Computed values

Task: estimate the PET-MAD-S 1.6 (machine-learned potential) result for the (100) surface of PtPdSi2 [Pmn21] (7.1 Å film).
Answer: surface energy γ 1.5 J m-2

Q: What does PBE+D3(BJ) give for Cu2SeTe [Pmm2]?
A: The volume per atom is 19 Å3/atom.

Q: What does PBE+D3(BJ) give for an ultrathin sheet of LaYO2I2 [Imma] (N = 2 layers)?
A: The IP is 6.3 eV.

Task: estimate the DFT-PBEsol result for the (100) surface plane of PrNi2B2C [I4/mmm] (3.6 Å thick).
Answer: magnetic moment per atom 0.3 Bohr magnetons per atom

Task: estimate the PET-MAD-S 1.6 (machine-learned potential) result for an ultrathin sheet of BiSb5Se9 (remark: doubtful: the cell and its end members may not have kept one structure).
Answer: alloy formation energy referenced to the corresponding Bi2Se3 and Sb2Se3 sheets -1.279 meV atom⁻¹

Q: What does DFT-PBEsol give for the neutral point defect C_i in α-Zr [P63/mmc] (36-atom simulation cell, with respect to the elemental phases)?
A: The defect formation enthalpy ΔHf is -1.7 eV.

Task: estimate the PW91 result for ZrTiSi2 [Pmc21] (remark: doubtful: it includes the strain energy of another functional's geometry).
Answer: E_f -0.8 eV/atom

Task: estimate the DFT-PBEsol result for the point defect Hf_Sc in MgCu2-type ScNi2 (12.5% Hf substitution).
Answer: length of lattice vector a 6.813 angstrom, average distance from the impurity site to the 16 nearest atoms 2.849 angstrom and relative change in volume per atom 0.015 %

Q: What does DFT-PBEsol give for the (001) surface plane of rutile (TiO2) (4.4 Å thick)?
A: The average nearest-neighbour interatomic distance is 1.864 angstrom, the film thickness measured between the outermost atomic centers is 2.855 angstrom and the min. internuclear distance is 1.846 angstrom.

Task: estimate the DFT-PBE result for NaLiCu2TiSe4 [P-42m].
Answer: average electronic part of the relative permittivity 5.722 and isotropically averaged refractive index n(λ → ∞) 2.392

Task: estimate the PET-MAD-S 1.6 (machine-learned potential) result for Sc2In2AlN5 [Imm2].
Answer: volume per atom 11 Å3/atom

Task: estimate the rigid-ion Morse (force field) result for the (100) surface of ZrGe2SiO8 [Cmmm] (9.3 Å film).
Answer: surface energy γ 1.9 J m-2

Q: What does HSE06@PBE give for a sheet of Bi2InSbS2Te4 [Pm] (1 layer) (remark: doubtful)?
A: The EA is 4.2 eV.

Q: What does DFT-PBE give for fcc Cu?
A: The volume per atom is 12 Å3/atom.
Experiment gives Cu (Fm-3m) a volume of 11.79 Å³/atom (293 K, diffraction).

Task: estimate the PET-OMat-S (machine-learned potential) result for CSi2 [P-3m1].
Answer: volume per atom 13 Å3/atom

Q: What does DFT-PBEsol give for the (11-20) surface plane of Ca2N [R-3m] (5.3 Å thick)?
A: The electronic density of states near the Fermi level (within about 0.2 eV) is 0.620 states/eV per atom.

Q: What does DFT-PBE give for the (0001) surface of hcp K [P63/mmc] (15.6 Å film)?
A: The electronic density of states near the Fermi level (within about 0.2 eV) is 0.827 states/eV per atom.

Q: What does DFT-PBE give for Au substituting for Pd in PtPdSi [C2/m] (1 in 8)?
A: The electronic density of states near the Fermi level (within about 0.4 eV) is 0.321 states/eV per atom.

Q: What does MS2 give for Pb2SSe [P4/mmm]?
A: The calculated largest energy gap near the Fermi level is 0.229 eV and the calculated HOMO-LUMO energy gap ΔEHL is 0.229 eV.
As measured, PbS0.5Se0.5 (alloy, Fm-3m) has a band gap of 0.33 eV (300 K).

Q: What does vdW-DF-cx give for the (110) surface plane of B1 NaI (9.1 Å thick)?
A: The calculated smallest direct gap is 3.174 eV.
In experiments on bulk NaI (Fm-3m), the band gap is 5.9 eV.

Q: What does r²SCAN+rVV10 give for an ultrathin sheet of VSnSe4 [C2/m] (N = 2 layers)?
A: The electronic density of states near the Fermi level (within about 0.2 eV) is 0.461 states/eV per atom and the largest on-site spin moment is 1.369 Bohr magnetons.

Task: estimate the PBEsol+D3(BJ) result for the (001) surface plane of B1 CsCl (6.9 Å thick).
Answer: EA 1.0 eV

Q: What does DFT-PBE give for Ge substituting for Ga (site 2 of 2) in ZnGa2Se4 [I-4] (under +3% of biaxial strain in the (001) plane, 10% Ge)?
A: The calculated largest energy gap near the Fermi level is 0.864 eV and the calculated HOMO-LUMO energy gap ΔEHL is 0.000 eV.
Experimentally, undoped ZnGa2Se4 (defect chalcopyrite, I-4) has a band gap of 2.2 eV (298 K, approximate).

Task: estimate the PBE+D3(BJ) result for the (11-20) surface plane of Au2AgSn [P-6m2] (4.2 Å thick).
Answer: electronic density of states near the Fermi level (within about 0.2 eV) 0.446 states/eV per atom

Q: What does r²SCANh give for a neutral Sn-on-Ge antisite (site 2 of 4) in SnSiGe2 [P1] (32-atom cell) (remark: doubtful: the step to a band edge, which was taken from another method's bands, may not hold here)?
A: The calculated largest energy gap near the Fermi level is 0.451 eV and the calculated HOMO-LUMO energy gap ΔEHL is 0.451 eV.

Q: What does DFT-PBEsol give for the (11-20) surface plane of GdLaO3 [P3m1] (7.6 Å thick)?
A: The largest on-site spin moment is 6.773 Bohr magnetons.

Q: What does vdW-DF give for the (001) surface plane of MgO [Fm-3m] (10.6 Å thick)?
A: The surface energy γ is 1.1 J m-2.
When the (001) surface of MgO (Fm-3m) is measured, the surface energy is 1.2 J/m² ((001) face, extrapolated to 0 K).

Task: estimate the DFT-PBEsol result for V2WO8 [P2] (remark: doubtful: it relaxed to a cell whose proportions differ from the given one's by over 8%).
Answer: directionally averaged hole effective mass (harmonic mean) 1.988 mₑ

Task: estimate the DFT-PBE result for Sc4InGa [P-6m2].
Answer: elastic tensor component C33 128.8 GPa and elastic tensor component C44 44.94 GPa

Task: estimate the WC result for HgZn3S2Te2 [Cm].
Answer: E_f -0.4 eV/atom

Q: What does DFT-PBEsol give for the (010) surface plane of IrPt [Pmmn] (7.7 Å thick)?
A: The surface energy γ is 2.8 J m-2.

Task: estimate the DFT-PBE result for the (110) surface plane of ScTaGaAl [Pmm2] (4.7 Å thick).
Answer: electronic density of states near the Fermi level (within about 0.2 eV) 0.976 states/eV per atom